Simulation summary

| compound | space group | case | method | remark | result | observed |
|---|---|---|---|---|---|---|
| tetragonal Br1 Na2 P1 Tl2 | No. 99 | - | DFT-PBE | doubtful: the gap is so narrow that the bands may be inverted | mean electron effective mass 0.32 electron masses | - |
| orthorhombic Ga2 Mn1 Ti1 | No. 65 | - | DFT-PBEsol | - | net magnetic moment 0.5 μB per atom | - |
| hexagonal Mn3 O9 Rb1 V1 | No. 188 | - | PBE+U | - | volume 16 Å³ per atom | - |
| Ca2HfRuO6 | P4/mmm | - | SevenNet-0 (machine-learned potential) | - | formation energy -2.5 eV per atom | - |
| trigonal Ba3 Mn4 O12 Pb1 | No. 164 | - | DFT-PBE | not the ground state; doubtful | mean electron effective mass 0.48 electron masses | - |
| In4Ga2P3As3 | Cm | -1% biaxial strain in the (001) plane | DFT-PBEsol | doubtful: the gap is so narrow that the bands may be inverted | hole mass (harmonic mean over directions) 0.062 m_e | - |
| FePt | Imm2 | - | DFT-PBEsol | - | net magnetic moment 1.6 μB per atom | FePt (P4/mmm): net moment = 1.7 μB/atom |
| Ga1 S1 | - | 2D sheet | PBE+D3(BJ) | - | theoretical smallest direct gap 2.745 eV | - |
| cubic KTaO3 | - | - | SevenNet-l3i5 (machine-learned potential) | without LO-TO splitting | highest zone-center phonon frequency 508 cm⁻¹ | highest zone-centre phonon = 543 cm⁻¹ (powder, 300 K, infrared reflectivity) |
| cubic Ba1 Hf1 O6 Sr1 Ti1 | No. 216 | - | r2SCANh | - | theoretical smallest direct gap 3.794 eV | - |
| MgCrO2 | P4/mmm | - | DFT-PBEsol | not the ground state | formation energy -1.8 eV per atom | - |
| tetragonal Ge1 Si3 | No. 115 | biaxial ε_∥ = -1.5%, (100) plane | DFT-PBEsol | - | energy relative to the unstrained cell 5.769 meV/atom; mean in-plane stress, positive in tension -2.996 GPa | - |
| In2GaN3 | P-3m1 | +2.25% biaxial strain in the (10-10) plane, other dimensions held | DFT (LDA) | - | mean distance to the nearest neighbour 2.205 Å; shortest distance from Ga to its first shell of neighbours 2.108 Å; longest distance from Ga to its first shell of neighbours 2.234 Å | - |
| tetragonal Ba1 Nb1 O6 Pb1 Zr1 | No. 99 | - | SevenNet-0 (machine-learned potential) | - | volume 15 Å³ per atom | - |
| Ru3Ir | Pmm2 | - | LAK | - | density of states within about 0.2 eV of the Fermi level 0.820 states/eV per atom | - |
| tetragonal Ba1 Ca1 O6 Ti2 | No. 123 | uniaxial [001] strain of +2% | r2SCAN+SOC | - | energy relative to the unstrained cell 4.002 meV/atom; uniaxial stress, positive in tension 5.164 GPa | - |
| InAlN2 | P3m1 | - | MACE-MPA-0 (machine-learned potential) | - | formation energy -0.6 eV per atom | - |
| triclinic Ga1 In1 N10 Sc8 | No. 2 | - | DFT-HSE06 | - | theoretical band gap 1.6 eV | - |
| tetragonal O4 P1 Sc1 | No. 82 | - | DFT-PBEsol | without LO-TO splitting | highest zone-center phonon frequency 1075 cm⁻¹ | - |
| Lu2HfSiO7 | Cm | - | DFT-PBEsol | - | volume 14 Å³ per atom | - |
| orthorhombic O6 Pb2 Ti1 Zr1 | No. 38 | biaxial ε_∥ = +0.75%, (001) plane | SevenNet-0 (machine-learned potential) | - | volume 14 Å³ per atom | - |
| RuCo2NiSi8 | R3m | - | MACE-MPA-0 (machine-learned potential) | - | bulk modulus 172 GPa | - |
| cubic Ni7 Pt1 | No. 225 | - | DFT-PBEsol | - | volume 11 Å³ per atom | - |
| L10 AuAg | No. 123 | uniaxial [100] strain of -3% | PBE+D3(BJ) | doubtful | energy relative to the unstrained cell 7.599 meV/atom | - |
| siderite (FeCO3) | R-3c | +1.6% biaxial strain in the (0001) plane, other dimensions held | DFT-PBE | - | net magnetic moment 0.8 μB per atom | - |
| BaCaZr2O6 | Cmmm | - | MACE-MPA-0 (machine-learned potential) | - | formation energy -3.3 eV per atom | - |
| trigonal Cd2 Mg1 S4 Zn1 | No. 156 | - | PET-OMAD-S (machine-learned potential) | - | lowest optical phonon at the zone centre (negative if imaginary) 35.50 cm⁻¹ | - |
| trigonal Mo1 Pt1 S4 | No. 164 | same cell size and shape as PtMoSe4 | optB88-vdW | doubtful | density of states within about 0.2 eV of the Fermi level 0.352 states/eV per atom | - |
| Ni4AuCuSn2 | Amm2 | - | SevenNet-l3i5 (machine-learned potential) | - | lowest optical phonon at the zone centre (negative if imaginary) 56.97 cm⁻¹ | - |
| tetragonal Hf1 O4 Zr1 | No. 119 | biaxial ε_∥ = +3%, (001) plane | PET-MAD-S 1.6 (machine-learned potential) | - | volume 15 Å³ per atom | - |
| CdHgTe2 | R3m | - | PET-OMAD-S (machine-learned potential) | - | formation energy -0.3 eV per atom | - |
| cubic perovskite SrVO3 | - | ferromagnetic configuration | DFT (LDA) | - | formation energy -3.2 eV per atom | - |